Simulation summary

Crystal	Symmetry	experimental value	Theory	Remark	Mean atomic volume [Å^3/atom]
B1 AgF	-	volume 14.89 Å³/atom (diffraction)	BLYP	-	16.6
Ba4Au3Ge20	Pm-3n, #223	volume 23.32 Å³/atom (diffraction)	HSE	-	23.6
cubic Laves phase LuAl2	Fd-3m, #227	-	PET-OMATPES (a learned potential that was trained on r2SCAN), at its own relaxed structure and not DFT's	-	19.1
beta-SrCN2	R-3m, #166	volume 17.12 Å³/atom (293 K, diffraction)	optB88-vdW	-	17.1
Ni2TaAl	Fm-3m, #225	-	r2SCAN0	-	12.9
rock-salt YbSe	Fm-3m	volume 22.67 Å³/atom (diffraction)	GGA-PBEsol	-	23.4
D019 YAl3	P6_3/mmc, #194	-	PBE0	-	19.6
LuFe2O4	R-3m, #166	volume 12.34 Å³/atom (diffraction)	revPBE+D3	D3 may have made this false	12.2
kyawthuite (BiSbO4)	C2/c, #15	volume 12.86 Å³/atom (293 K, diffraction)	rVV10	-	13.7
niter (KNO3)	-	volume 15.96 Å³/atom (298 K, diffraction)	GGA-PBEsol	-	15.8
NaInTe2	I4/mcm, #140	volume 31.53 Å³/atom (diffraction)	RPBE	-	34.3
zinc-blende BAs	-	volume 13.63 Å³/atom (diffraction)	PBE0	-	13.6
stephanite (Ag5SbS4)	-	volume 20.87 Å³/atom (diffraction)	GGA-PBE	-	22.3
C16 Zr2Ni	I4/mcm, #140	volume 18.32 Å³/atom (diffraction)	BEEF-vdW	-	18.6
rock-salt LiH	-	volume 8.45 Å³/atom (diffraction)	GGA-PBEsol	-	7.9
C15 ScCo2	-	volume 13.63 Å³/atom (diffraction)	PET-OMat (a learned potential that was trained on PBE), at its own relaxed structure and not DFT's	-	13.6
TmAu3	Pmmn, #59	volume 18.83 Å³/atom (diffraction)	rVV10	-	20.2
Na2In2GeS6	Cc, #9	volume 25.07 Å³/atom (293 K, diffraction)	r²SCAN	-	25.7
YNiSi3	Cmmm	YNiSi3 (Amm2): volume 16.59 Å³/atom (diffraction)	vdW-DF-cx	-	16.1
Heusler Rh2MnSn	-	volume 15.20 Å³/atom (diffraction)	vdW-DF3-opt2	-	15.1
LiOH	P4/nmm, #129	volume 9.08 Å³/atom (diffraction)	r2SCAN+rVV10	-	8.5
ferroelectric LiTaO3	R3c, #161	volume 10.56 Å³/atom (diffraction)	GGA-PBEsol	-	10.5
Gd2CuO4	I4/mmm	volume 12.75 Å³/atom (diffraction)	r2SCAN+U	-	12.8
EuF3	Pnma, #62	volume 12.74 Å³/atom (diffraction)	vdW-DF3-opt2	-	12.8